zirconium molybdenum carbide ZrMoC2 [P63/mmc]
functional: r2SCAN meta-GGA
density ρ: 7.67 g cm⁻³
cohesive energy of the solid: 7.22 eV atom⁻¹
DOS at EF: 0.03 per eV per atom

lithium strontium nitride LiSrN [P42/mmc]
functional: r2SCAN+rVV10
density ρ: 3.37 g cm⁻³
energy above the convex hull of competing phases: -16 meV per atom
cohesive energy of the solid: 3.43 eV atom⁻¹

barium palladium oxide BaPd2O4 [I41/a]
functional: r2SCAN meta-GGA
formation energy: -1.28 eV atom⁻¹

magnesium aluminum telluride MgAl2Te4 [I-4]
functional: r2SCAN+rVV10
mean atomic volume: 32.2 Å³ per atom

zirconium aluminum carbide Zr2Al3C4 [P63/mmc]
functional: r2SCAN, from the Fermi surface
direction-averaged plasma frequency: 3.79 eV

Hg2TeS [P3m1]
functional: r2SCAN+rVV10
formation energy: -0.13 eV atom⁻¹

Zr8C4O [P-4m2]
functional: the RPA on formation and cohesion (on r2SCAN's orbitals)
remark: from hcp Zr
E_f (RPA): -1.06 eV atom⁻¹

cesium potassium aluminum antimonide Cs6K3AlSb4 [P63/mmc], (10-12) surface
functional: r2SCAN+rVV10
ionisation energy: 2.18 eV

WMo intermetallic [Cmmm], (201) surface
functional: DFT (PBEsol)
surface formation energy: 3.79 J/m^2

Cu2CdSn3S8 [R-3m]
functional: the study of doping limits (r2SCAN, against HSE06's band edges)
n-type Fermi-level pinning position below the conduction band edge: -0.16 eV
p-type Fermi level limit above Ev: 0.69 eV

Ta2MoIr intermetallic [Fm-3m]
functional: r2SCAN meta-GGA
G: 122 GPa
modulus of elasticity: 318 GPa

lithium gallium sulfide LiGaS2 [I-42d], (110) surface
functional: r2SCAN+rVV10
surface formation energy: 0.69 J/m^2

monoclinic AgO
functional: r2SCAN meta-GGA
G: 20 GPa
modulus of elasticity: 55 GPa

Y6GaSe5 [C2/m], (11-1) surface
functional: r2SCAN meta-GGA
vacuum work function: 2.07 eV

Li4BaMg2 intermetallic [I4/mmm]
functional: r2SCAN+rVV10
crystal elongation from the Wulff construction: 1.04
flatness of the Wulff polyhedron: 1
area fraction of the dominant facet family in the Wulff shape: 22 %
mean specific surface energy of the Wulff polyhedron: 0.55 J/m^2
formation energy of a 5 nm nanoparticle: 0.088 eV atom⁻¹
particle sphericity from the Wulff construction: 0.98

LuSiB (10-11) [P-6m2]
functional: DFT (PBEsol)
surface formation energy: 1.65 J/m^2

Bi2S6O21 [P-1]
functional: r2SCAN meta-GGA
bulk modulus K: 32 GPa

CoRh3Al10 [P63/mmc], (11-20) surface, no spin
functional: r2SCAN meta-GGA
surface formation energy: 1.61 J/m^2

Ag2GeSeS2 [Cmc21]
functional: DFT (PBEsol)
magnetic moment: 0.00 Bohr magnetons per atom

indium gallium nitride InGaN2 [Pmc21], start: r²SCAN
functional: GW (G₀W₀@r2SCAN)
theoretical bandgap energy: 1.65 eV
expt.: In0.5Ga0.5N (alloy, wurtzite, P63mc): band gap = 1.75 eV (film, 295 K, optical absorption)

NaEuHg6 intermetallic [P-6m2]
functional: r2SCAN meta-GGA
crystal elongation from the Wulff construction: 1.13
flatness of the Wulff polyhedron: 1
area fraction of the dominant facet family in the Wulff shape: 43 %
mean specific surface energy of the Wulff polyhedron: 0.454 J/m^2
formation energy of a 5 nm nanoparticle: -0.255 eV atom⁻¹
particle sphericity from the Wulff construction: 0.95

CuHg2BS4 [I-4]
functional: r2SCAN meta-GGA
formation energy: -0.31 eV atom⁻¹

scandium zirconium antimonide ScZr2Sb [P42/mmc], (111) surface
functional: DFT (PBEsol)
vacuum work function: 3.46 eV

sodium titanium oxide Na2Ti3O7 [P21/m]
functional: r2SCAN+rVV10
density ρ: 3.50 g cm⁻³
energy above the convex hull of competing phases: 15 meV per atom
cohesive energy of the solid: 6.14 eV atom⁻¹
expt.: density = 3.507 g/cm³

scandium gallium oxide Sc3GaO6 [Ia-3], (111) surface
functional: band alignment in G0W0 (on r2SCAN's bands)
G0W0 ionization potential of the most stable surface: 8.00 eV
electron affinity from one-shot GW: 3.00 eV

potassium phosphide K2P3 [Fmmm], (111) surface
functional: r2SCAN+rVV10
CBM depth below vacuum (semi-local functional): 1.88 eV
semilocal IP: 2.74 eV

CaPt5 [P6/mmm], (10-10) surface
functional: r2SCAN meta-GGA
surface formation energy: 1.59 J/m^2

CsScSe2 [R-3m]
functional: r2SCAN+rVV10
formation energy: -1.86 eV atom⁻¹

Ga2SbP [I-42d]
functional: HSE06 hybrid DFT
theoretical bandgap energy: 1.58 eV

magnesium cadmium zinc telluride MgCdZn2Te4 [I-4]
functional: r2SCAN meta-GGA
bulk modulus K: 44 GPa

magnesium iridium fluoride MgIrF6 [R-3], temperature: 300
functional: Boltzmann equation in PET-OMat, on a structure that the potential relaxed and DFT didn't
remark: without scattering by spins
lattice thermal conductivity along the b axis at room temperature from the Boltzmann transport equation with a machine-learning potential: 5.34 W/(m·K)
lattice thermal conductivity along the c axis at room temperature (BTE, MLIP): 7.64 W/(m·K)

thallium nickel sulfide TlNiS [P21/c]
functional: r2SCAN meta-GGA
mean atomic volume: 21.5 Å³ per atom